Computed values

With PBEsol, we obtain for Sc₃Al₂InN₆ (Pmm2, orthorhombic) a directional harmonic mean hole mass ⟨1/m_h*⟩⁻¹ of 0.458 m0. Calculations on vacancy-ordered double perovskite Rb2ZrCl6 (Fm-3m) with r2SCAN yield a calculated E_gap of 4.01 eV. With r2SCAN, we obtain for Ti₂Ru₃RhAl₂ (P4/mmm, tetragonal) (+2% biaxial strain in (001), no Poisson relaxation) a mean density of states in a window of roughly ±0.2 eV centred on E_F of 0.335 states/eV per atom and an average in-plane stress (tensile positive) of 9.667 GPa. With PBE, we obtain for B2 MnZn (Pm-3m) a cell parameter a of 3.026 Å, a mass per unit volume of 7.213 g cm⁻³ and a mean NN distance of 2.620 Å. As measured, it has a = 3.07 Å (diffraction). Calculations on Sc₂GeSiO₇ (Cm, monoclinic) (+1.6% equibiaxial strain in (010)) with HSE06 yield a calculated E_gap of 6.27 eV. Calculations on NaCaNbBiO₆ (F4̄3m, cubic) with MACE-MPA-0 (machine-learned potential) yield a minimum optical phonon frequency ω_min at the Γ point (imaginary modes negative) of -220.2 1/cm. Calculations on Co₃Pt₂Mn₂ (I4/mmm, tetragonal) with PET-OMat-S (machine-learned potential) yield a C44 of 142.2 GPa, an isotropic Poisson ratio (VRH) of 0.251, a longitudinal sound velocity v_l (polycrystalline) of 5.089 km s⁻¹, a v_t (polycrystal) of 2.935 km s⁻¹ and a θ_D from elastic constants of 421.2 K. Calculations on rutile SnO₂ (P4₂/mnm, tetragonal) (-1% strain applied along the [001] axis) with HSE06@PBE yield a calculated minimum direct energy gap of 2.795 eV. Experimentally, unstrained SnO2 (rutile, P42/mnm) has a band gap of 3.7 eV. With BLYP, we obtain for CoNiAl₂ (Pmn2₁, orthorhombic) (at the lattice parameters of CoNiSi₂) a calculated E_gap of 0.00 eV. Calculations on HfCrAlC (P6₃mc, hexagonal) with PET-OMat-S (machine-learned potential) yield a ΔE_f of -0.40 eV per atom. With PBE+U, we obtain for FeTeO₃F (P2₁/c, monoclinic) a net spin moment of 0.00 μ_B/atom. With PBEsol, we obtain for TaNbMoSi₆ (P2, monoclinic) a ΔE_f of -0.59 eV per atom. With SCAN, we obtain for LiMnPO₄ (R3̄, rhombohedral) (remark: not the ground state) a net spin moment of 0.71 μ_B/atom. With Tersoff (force field), we obtain for Ge₃Si (P3m1, trigonal) ([11̄00], [0001] shear strain component = +3.6%) a minimum optical phonon frequency ω_min at the Γ point (imaginary modes negative) of 117.5 1/cm. With MACE-MPA-0 (machine-learned potential), we obtain for MgGd₂Ge₂ (P4/mbm, tetragonal) (+0.75% strain applied along the [001] axis) an elastic strain energy of 0.481 meV atom⁻¹ and a tension-positive uniaxial stress of 0.886 GPa. Calculations on InAlN₂ (P4/mmm, tetragonal) with PBEsol yield a calculated E_gap of 1.20 eV. Experimentally, Al0.5In0.5N (alloy, wurtzite, P63mc) has an optical gap of 2.56 eV (film, sputtered on sapphire, degenerate n-type 10^20-10^21 cm-3, Burstein-Moss shifted). Calculations on SnReS₄ (P6̄m2, hexagonal) with r2SCAN+D3(BJ) yield a volume of 20.2 Å^3/atom. With r2SCAN, we obtain for NiAs (P6₃/mmc, hexagonal) (at the lattice parameters of MnAs) a mean density of states in a window of roughly ±0.2 eV centred on E_F of 0.572 states/eV per atom, an average band velocity magnitude at E_F of 5.644 10⁵ m/s and a largest on-site spin moment of 0.000 μB. With r2SCAN, we obtain for Al2InAs (P63/mmc) (at 2 GPa) a mean density of states in a window of roughly ±0.2 eV centred on E_F of 0.402 states/eV per atom. Calculations on rock-salt GeC (Fm-3m) with PET-OMat-S (machine-learned potential) (remark: doubtful: it includes the strain energy of another functional's geometry) yield a ΔE_f of 1.21 eV per atom. Calculations on SrPbSn2O6 (I-42m) with SCAN (remark: doubtful: it includes the strain energy of another functional's geometry) yield a ΔE_f of -2.07 eV per atom. Calculations on CrB-type YSi with PBE yield a minimum optical phonon frequency ω_min at the Γ point (imaginary modes negative) of 146.7 1/cm. With LAK, we obtain for RuCo7 (Cmm2) (remark: doubtful: it includes the strain energy of another functional's geometry) a ΔE_f of 0.07 eV per atom. With PBEsol, we obtain for BaPbHf₂O₆ (P4/mmm, tetragonal) (remark: doubtful) a m_e* of 0.83 m0. With PBEsol+D3(BJ), we obtain for a 2D slab of Zn₃Pb₂SiCl₁₈ a ΔE_f of -1.03 eV per atom. With r2SCAN, we obtain for MgZnSiO₄ (Imma, orthorhombic) ([010] axis strained by +2.4%, remaining dimensions unchanged) a mean NN distance of 1.787 Å, a shortest Mg–X distance (X in the first shell) of 2.083 Å and a d_max from Mg to its first coordination shell of 2.091 Å. Calculations on AgInTe₂ (R3m, rhombohedral) with PBE yield a volume of 35.2 Å^3/atom. In the lab, AgInTe2 (I-42d) shows a volume of 33.02 Å³/atom (diffraction). With PBE, we obtain for In₃GaS₆ (R3, rhombohedral) (+1.5% strain applied along the [112̄0] axis) a volume of 21.9 Å^3/atom. Calculations on C54-TiSi₂ (-1.2% strain applied along the [010] axis) with PET-MAD-S 1.6 (machine-learned potential) yield a volume of 13.7 Å^3/atom. Experiment gives unstrained TiSi2 (Fddd) a volume of 14.14 Å³/atom (diffraction). Calculations on Ga₃TeSe₂ (Cm, monoclinic) with PBE+D3(BJ) yield a directional harmonic mean hole mass ⟨1/m_h*⟩⁻¹ of 0.181 m0. With MACE-MPA-0 (machine-learned potential), we obtain for SrCaRu₂O₆ (Amm2, orthorhombic) a G_VRH of 67.12 GPa and a Young's modulus E in the Hill approximation of 175.3 GPa. With PBE+D3(BJ), we obtain for HfPt₂Se₆ (P3̄m1, trigonal) (+1% strain applied along the [11̄00] axis) a cell parameter a of 3.761 Å, a c-axis lattice parameter of 15.98 Å, a mass per unit volume of 8.902 g cm⁻³, a mean NN distance of 2.569 Å, a shortest Hf–X distance (X in the first shell) of 2.675 Å and a d_max from Hf to its first coordination shell of 2.683 Å.